Computed values

We ran PBEsol on Ga2Al2GeO8 (C2/m) and found that its distance from germanium to the closest atom in its first coordination shell is 1.846 angstrom and its distance from Ge to its farthest first-shell neighbor is 1.945 angstrom.
When Ge3Si (R3m) is calculated with LDA, the lowest Γ-point phonon frequency excluding acoustic modes (imaginary reported as negative) is 65.27 cm^-1.
We ran PBE+U on CrWO5 (P4/n) and found that its E_form is -1.9 eV per atom.
When Mo4SeTe7 (P3m1) is calculated with rVV10, the lowest Γ-point phonon frequency excluding acoustic modes (imaginary reported as negative) is 15.43 cm^-1.
We ran rev-vdW-DF2 on ScB5N6 (P-62m) (remark: doubtful) and found that its hole conductivity effective mass (directional harmonic mean) is 2.412 mₑ.
When ScSb3Se3Te3 (Cm) is calculated with optB88-vdW, the average volume per atom is 31 A^3/atom.
We ran PBE on germanium carbide (Cm) and found that its E_form is 0.6 eV per atom.
When germania (I41/amd) is calculated with PBEsol (remark: without LO-TO splitting), the highest phonon wavenumber at q = 0 (without LO–TO splitting) is 797 cm^-1. As measured, GeO2 (rutile, P42/mnm) has a highest zone-centre phonon of 870 cm⁻¹ (single crystal, nonpolarized backscattering Raman).
We ran rev-vdW-DF2 on Mn2PBr (P3m1) and found that its average volume per atom is 21 A^3/atom.
When rock salt titanium monocarbide (Fm-3m) is calculated with PET-OMat-S (machine-learned potential), the average volume per atom is 10 A^3/atom. In the lab, it shows a volume of 10.13 Å³/atom (diffraction).
We ran PBEsol on ScPb2SbO6 (P4/mmm) (P4/mmm chemical order, 67% hetero-pairs) and found that its average volume per atom is 13 A^3/atom.
When CdHgBr4 (P-4m2) (+0.75% biaxial strain in the (001) plane) is calculated with PBE+D3(BJ), the unit cell dimension a is 4.205 angstrom, the c is 11.26 angstrom, the ρ_calc is 5.275 g/cc, the ⟨d_NN⟩ is 2.651 angstrom, the distance from cadmium to the closest atom in its first coordination shell is 2.635 angstrom and the distance from Cd to its farthest first-shell neighbor is 2.635 angstrom.